{"compound": "skutterudite CoAs3", "method": "DFT (r2SCAN)", "theoretical band gap [eV]": 0.18, "lab value": "band gap = 0.25 eV (skutterudite, approximate)"}
{"compound": "MnFe2O4", "space_group": "Imma", "method": "r2SCAN+U", "average volume per atom [Å^3/atom]": 11.0, "lab value": "MnFe2O4 (Fd-3m): volume = 10.96 Å³/atom (diffraction)"}
{"compound": "MnSi2", "space_group": "C2/m, #12", "method": "DFT (r2SCAN)", "average volume per atom [Å^3/atom]": 11.8}
{"compound": "La7Zr5Os3O28", "space_group": "R-3m, #166", "method": "DFT (r2SCAN)", "ΔEf [eV/atom]": -3.15}